Simulation summary

In2Hf2(Se2)(P2Se6)Se4 [P-1] | r²SCAN+rVV10 | volume per atom 26.1 Å^3/atom
La2Mo2Te5 [P21/m] | r²SCAN+rVV10 | volume per atom 31.5 Å^3/atom
Al2TiTe5 [C2/m] | r²SCAN+rVV10 | volume per atom 31.5 Å^3/atom
Ga7Ge2 [I4/mmm] | r²SCAN | density 5.86 g cm⁻³ | decomposition energy (negative if stable) 164 meV atom⁻¹ | atomization energy per atom 2.91 eV/atom | electronic DOS g(EF) 0.32 per eV per atom
LaW2N3 [P4/mmm] | r²SCAN | volume per atom 13.3 Å^3/atom
Rb3Cu2Cl9 [R-3c] | r²SCAN | magnetic moment 0.00 μB/atom
Co2TaAl [Fm-3m] | r²SCAN+rVV10 | magnetic moment 0.50 μB/atom [observed: saturation moment per atom 0.375 μB]
GaHfN [Cmcm] | r²SCAN | density 9.09 g cm⁻³ | decomposition energy (negative if stable) 316 meV atom⁻¹ | atomization energy per atom 5.63 eV/atom | electronic DOS g(EF) 0.20 per eV per atom